First-principles data

Compound, Symmetry, System, Functional, Remark, Volume [A^3/atom], experimental value
GaAl4As2Sb3, "I-4m2, No. 119", -, TM, -, 26.3, -
BeCdSn2SbAs3, "Cm, No. 8", -, DFT (PBEsol), -, 26.1, -
CaAu3SnGe, "P-6m2, No. 187", -, PET-OMat-S (machine-learned potential), -, 23.1, -
Cd2Si2PSb2As, C2, -, DFT (r2SCAN), -, 26.3, -
TaSi, "Cmcm, No. 63", -, DFT (r2SCAN), -, 15.1, -
ScHfN2, P63/mmc, -, DFT (PBEsol), -, 11.3, -
Zn3S2Se, "R3m, No. 160", "(0001) biaxial strain, ε = +3%", Stillinger-Weber (force field), -, 21.6, -
La2B2O4SeS, "Cm, No. 8", -, DFT (PBEsol), -, 21.7, -
MgScPt, Cmcm, -, DFT (PBEsol), -, 18.3, -
MgGeN2, "I-42d, No. 122", under an applied pressure of 9 GPa, DFT (PBEsol), -, 11.2, -
Y2ZrCu3, "P-3m1, No. 164", -, DFT (r2SCAN), -, 19.5, -
Al5N2PAs2, "R3m, No. 160", -, DFT (PBEsol), -, 16.9, -
Pb5S3Se2, "R-3m, No. 166", uniaxial strain ε = -4.5% along [0001], DFT (PBEsol), -, 26.4, -
ZnGaAsS, R3m, -, PET-OMat-S (machine-learned potential), -, 22.1, -
BaHOBr, "P3m1, No. 156", -, r2SCAN+D4, -, 21.7, -
Sn2GeSi2, "R-3m, No. 166", -, HISS, -, 25.7, -
Ba2TiMnSe6, "P-3m1, No. 164", "(0001) biaxial strain, ε = +0.75%", hybrid DFT (HSE06), not the ground state, 26.5, -
WMoRu3Ag3, "Amm2, No. 38", -, r2SCAN+SOC, -, 15.4, -
KLaS2, "P6_3/mmc, No. 194", -, BEEF-vdW, -, 29.9, "KLaS2 (R-3m): volume 28.79 Å³/atom (300 K, diffraction)"
Na4OBrI, "I4mm, No. 107", -, DFT (PBEsol), -, 23.0, -
CeCuOS, "P4/nmm, No. 129", -, BEEF-vdW, -, 16.7, volume 16.06 Å³/atom (diffraction)
Zn4Ag4Ge, "I4/mmm, No. 139", -, MACE-MPA-0 (machine-learned potential), -, 16.5, -
MgGeAs2, "Pna2_1, No. 33", -, DFT (LDA), -, 24.2, -
CoBiS, "Pmn2_1, No. 31", -, hybrid DFT (HSE06), -, 18.1, -
Mg3CdZn2Se6, "P1, No. 1", -, DFT (r2SCAN), -, 25.4, -
Ac2Lu2Te5S, Cm, -1.6% biaxial strain in the (010) plane, DFT (PBEsol), -, 30.8, -
Sc4SbS4, "I4/m, No. 87", -, DFT (PBEsol), -, 20.4, -
Ta3NbW2, "P4/mmm, No. 123", -, MS-PBEl, -, 17.0, -
Be4Te3O, "P-43m, No. 215", -, PET-OMat-S (machine-learned potential), -, 17.8, -
Ti3Ni, "Pm-3n, No. 223", -, DFT (PBEsol), -, 14.5, -
TiWS2Se2, "P-3m1, No. 164", under an applied pressure of 6 GPa, r2SCAN+D3(BJ), -, 17.7, -
LiTaN2, I-42d, -, DFT (PBEsol), -, 13.0, -